First-principles data

Crystal, Symmetry, Case, Theory, Remark, B0 [GPa], experimental value
GaP, -, -, PBE+D3, -, 84, bulk modulus = 89 GPa (cubic)
MnP-type NiSi, -, -, "PBEsol, Reuss's bound at 300 K, on the crystal relaxed again in that", -, 174, "bulk modulus = 165 GPa (powder, 300 K, synchrotron X-ray diffraction in a diamond anvil cell)"
beta-brass (CuZn), Pm-3m, -, r2SCAN0, -, 126, bulk modulus = 116.2 GPa (from measured elastic constants)
cyanospinel K2Zn(CN)4, -, -, BLYP, -, 15, -
chalcopyrite CuInSe2, -, -, AM05, -, 60, bulk modulus = 72 GPa (X-ray diffraction in a diamond anvil cell)
Bi2MnTe4, R-3m, -, "r2SCAN+D3, Reuss's bound, as under hydrostatic pressure", D3 may have made this false, 30, -
CuAs2O4, P42/mbc, -, DFT (PBE), -, 15, -
BaTiSi3O9, P-6c2, -, MS2, -, 118, "bulk modulus = 117.9 GPa (benitoite, low-pressure hexagonal, single crystal, single-crystal X-ray diffraction compression)"
FeOCl, Pmmn, -, r2SCAN meta-GGA, -, 32, "bulk modulus = 45 GPa (FeOCl type, 6 K, XRD equation of state)"
antifluorite Mg2Pb, -, -, MS2, -, 40, bulk modulus = 38.6 GPa (Voigt average from measured stiffnesses)
ferrosilite (FeSiO3), Pbca, -, r2SCAN+D4, -, 96, "bulk modulus = 101 GPa (295 K, Voigt-Reuss-Hill average of measured elastic constants)"
geikielite (MgTiO3), R-3, -, "PBE, under hydrostatic pressure", -, 158, "bulk modulus = 161 GPa (single crystal, high-pressure single-crystal X-ray diffraction)"
rock-salt LaS, Fm-3m, -, revTPSS, -, 85, bulk modulus = 83 GPa (fcc)
Cu, Fm-3m, -, revPBE+D3, -, 180, bulk modulus = 142 GPa (0 K)
Mn2Al3Si3O11(OH)3, P21/m, -, DFT (PBEsol), -, 139, -
gadolinium orthoferrite (GdFeO3), -, -, "rVV10, under hydrostatic pressure", -, 168, "bulk modulus = 182 GPa (GdFeO3-type perovskite, isothermal, from high-pressure compression)"
dimorphite (As4S3), Pnma, -, DFT (PBEsol), -, 8, "bulk modulus = 17 GPa (dimorphite, isothermal, static compression)"
corundum-type V2O3, R-3c, -, RPBE, -, 191, bulk modulus = 173.5 GPa
szomolnokite (FeSO4·H2O), C2/c, -, "RPBE, Reuss's bound, as under hydrostatic pressure", -, 36, bulk modulus = 45.2 GPa (high-pressure XRD)
CaGeO3 perovskite, Pnma, -, HSE06 hybrid DFT, -, 201, "bulk modulus = 194 GPa (GdFeO3-type perovskite, isothermal, from high-pressure compression)"
H-phase Ti2AlN, -, -, HSE06+D3, -, 194, "bulk modulus = 169 GPa (powder, synchrotron X-ray diffraction in a diamond anvil cell to about 50 GPa)"
ZnO, -, -, DFT (PBE), -, 129, bulk modulus = 139.4 GPa (adiabatic)
zinc blende HgSe, F-43m, -, r2SCAN meta-GGA, -, 50, "bulk modulus = 51.6 GPa (zinc blende, high-pressure elastic constant measurement)"
ilmenite FeTiO3, R-3, -, "vdW-DF-cx, under hydrostatic pressure", -, 199, "bulk modulus = 181 GPa (powder, synchrotron X-ray diffraction in a multi-anvil press)"
hP12-WB2, P63/mmc, -, rVV10, -, 317, "bulk modulus = 349 GPa (powder, ultrasonic)"
chalcopyrite CuGaTe2, I-42d, -, RPBE, -, 41, bulk modulus = 51.5 GPa (from speeds of sound)
BaZnF4, Cmc21, -, BEEF-vdW, -, 53, -
YAl2, Fd-3m, on the r2SCAN structure, RPA, -, 81, bulk modulus = 80 GPa
calcite-type MgCO3, -, -, r2SCAN meta-GGA, -, 120, "bulk modulus = 117 GPa (magnesite, single crystal, high-pressure single-crystal XRD)"
CsCl-type TlBr, -, -, vdW-DF3-opt2, -, 26, bulk modulus = 22.5 GPa
γ-CuBr, F-43m, -, r2SCAN+rVV10, -, 53, "bulk modulus = 36.6 GPa (powder, high-pressure neutron diffraction)"
Y3Ga5O12, Ia-3d, -, rVV10, -, 157, "bulk modulus = 175 GPa (garnet, single crystal, from measured elastic constants, Brillouin scattering)"